We ran DFT-r2SCAN on Pd2B [Pnnm, No. 58] and found that its mean atomic volume is 13 Å3/atom. In the lab, Pd2B (Pnnm) shows a volume of 12.47 Å³/atom (diffraction).
When K4Zr3Se6 [R-3m] (compare: mixture) is calculated with PBEsol against the same mixture relaxed again, the ΔE vs. competing-phase mixture (PBEsol) is 83 meV/atom.
When delafossite copper indium oxide [R-3m, No. 166] is calculated with DFT-HSE06, the computed Eg (direct) is 2.64 eV.
We ran DFT-r2SCAN on GaHf4S8 [R-3m] and found that its compression modulus is 27 GPa.
We ran DFT-r2SCAN on Sc4AuZn8Ag3O16 [P-3m1, No. 164] and found that its mean atomic volume is 13 Å3/atom.
We ran DFT-r2SCAN on dolomite-type MgSnB2O6 and found that its net magnetic moment μ is 0.0 μB per atom.
We ran r2SCAN+rVV10 on Bi2K [P21/m, No. 11] and found that its area-weighted mean surface energy from the Wulff construction is 0.31 J m-2, its area fraction of the dominant facet family in the Wulff shape is 29 %, its flatness of the equilibrium crystal habit is 1.41, its elongation of the equilibrium crystal habit is 1.01, its degree of sphericity of the equilibrium crystal habit is 0.90 and its formation energy at a particle size of 5 nm is -0.190 eV per atom.
When indium(I) tetrafluoroborate [Pnma, No. 62] is calculated with DD-RSH-CAM with spin-orbit coupling, the computed bandgap difference (lowest direct − fundamental, DD-RSH-CAM) is 0.02 eV.
We ran r2SCAN, against HSE06's band edges on the oxygen vacancy (VO) in barium aluminum tantalate [Fm-3m, No. 225] and found that its oxygen vacancy donor level below the conduction band minimum is 0.99 eV, its defect acceptor level above the valence band edge is 4.81 eV and its deepest defect energy level (above the VBM or below the CBM, whichever is closer) is 1.91 eV.
When the (110) surface of IrOs2O6 [P42/mnm] is calculated with DFT-r2SCAN, the work function Φ is 5.3 eV.
We ran HSE06 with spin-orbit coupling where it matters, at 300 K on AlCuTeS [Cc, No. 9] (carriers: holes) and found that its HSE06 hole DOS mass is 0.61 m_0.
We ran r2SCAN+rVV10 on SnHgCs2S4 [C2/m, No. 12] and found that its shear elastic modulus is 5 GPa and its modulus of elasticity is 14 GPa.
When Ru3Nb2Ge2 [R3m, No. 160] is calculated with DFT-r2SCAN, the shear elastic modulus is 95 GPa and the modulus of elasticity is 249 GPa.
When strontium subnitride [R-3m, No. 166] is calculated with r2SCAN+rVV10, the shear elastic modulus is 11 GPa and the modulus of elasticity is 30 GPa.
We ran r2SCAN+rVV10 on CdLuAsSe [P3m1, No. 156] and found that its D_calc is 7.21 g/cm3, its signed distance to the hull of all other phases (positive above) is 32 meV/atom and its cohesive energy Ec is 4.11 eV per atom.
When GaScO3 [P63/mmc, No. 194] is calculated with DFT-r2SCAN, the shear elastic modulus is 93 GPa and the modulus of elasticity is 242 GPa.